DFT results

ZrSe3 in P21/m by r2SCAN+rVV10 -> unit-cell edge length a 5.439 Å, unit-cell parameter b 3.763 Å, cell parameter along the c axis 9.496 Å [measured: a = 5.411, b = 3.749, c = 9.44 Å (on the paper's own axes)]
Nb2Cu, film with its surfaces parallel to the (101) planes, thickness ≈ 8 Å, Ni substituted for the outermost Cu by r2SCAN meta-GGA -> workfunction 4.23 eV